DFT results

With HSE06, we obtain for CaSnN2 in R-3m a calculated Eg of 2.8 eV. Experimentally, CaSnN2 (R-3m) has a band gap of 2.3 eV (UV-vis diffuse reflectance).